Computed values

Compound  Space group  Case  experimental value  Method  Remark  Result
MgLaZnIn₂  I4mm  -  -  WC  -  density of states within about 0.2 eV of the Fermi level 0.268 states/eV per atom
BiSb3O8  C2  +3% biaxial strain in the (001) plane, other dimensions held  -  LDA  -  calculated smallest direct gap 1.920 eV
InB₄AsSb₄  R3m  -  -  PET-OMat-S (machine-learned potential)  -  elastic constant C11 150.8 GPa; elastic constant C12 43.73 GPa; elastic constant C13 17.54 GPa; elastic constant C33 45.36 GPa; elastic constant C44 -10.56 GPa
Ba2Cu2Cd2S5  C2/m  -1% uniaxial strain along [001]  unstrained Ba2Cu2Cd2S5 (C2/m): band gap = 2.21 eV (UV-vis diffuse reflectance)  HSE06  -  calculated smallest direct gap 2.191 eV
CsSbBr₆  R3̄  on the lattice of CsSbCl6  -  r2SCAN  without LO-TO splitting  highest zone-center phonon frequency 229 cm⁻¹
Li4RaSb2  R-3m  +1% biaxial strain in the (0001) plane  -  PET-MAD-S 1.6 (machine-learned potential)  -  volume 26.3 Å³ per atom
Mg₂HgO₃  C2/c  -  -  HSE06  -  calculated smallest direct gap 1.045 eV; hole mass (harmonic mean over directions) 0.797 m_e
MgLa₂TlN  P4/mmm  -  -  AM05  -  volume 23.6 Å³ per atom
Ta₂GaC  R3m  -  -  r2SCAN  -  density of states within about 0.2 eV of the Fermi level 0.325 states/eV per atom; mean Fermi velocity 5.881 10⁵ m/s; Drude plasma energy (mean over directions) 5.121 eV; Drude plasma energy (in the basal plane) 6.005 eV; Drude plasma energy (along c) 2.564 eV; resistivity times mean free path, ρλ (mean over directions) 13.10 10⁻¹⁶ Ω m²
Hf₅ZrGa₃N₃  Cm  -  -  PET-OMAD-S (machine-learned potential)  -  transverse speed of sound in a polycrystal 2.701 km/s; elastic Debye temperature 360.3 K
WRhCu₂  P4/mmm  -  -  r2SCAN  -  formation energy 0.33 eV per atom
Sr₂AgCd  Amm2  -  -  PBEsol  -  bulk modulus 29 GPa
YPd₂Al₃  P6/mmm  +3% biaxial strain in the (10-10) plane, other dimensions held  -  PET-OMat-S (machine-learned potential)  without LO-TO splitting  highest zone-center phonon frequency 402 cm⁻¹
ordered MgS₀.₈Te₀.₂  I4̄m2  +2% biaxial strain in the (001) plane  -  r²SCAN+D3(BJ)-ATM  -  lowest optical phonon at the zone centre (negative if imaginary) 56.51 cm⁻¹; mean electronic relative permittivity 4.107; long-wavelength refractive index (mean over directions) 2.027; birefringence (extraordinary less ordinary index) -0.006
ordered ScSe₀.₅S₀.₅  R3m  -  -  PET-OMAD-S (machine-learned potential)  -  elastic constant C44 70.35 GPa; Poisson's ratio (Hill average) 0.253; longitudinal speed of sound in a polycrystal 6.182 km/s; transverse speed of sound in a polycrystal 3.553 km/s; elastic Debye temperature 444.4 K
NaMg₂InSe₃S  Cm  -  -  PBEsol  -  mean electronic relative permittivity 4.948; long-wavelength refractive index (mean over directions) 2.224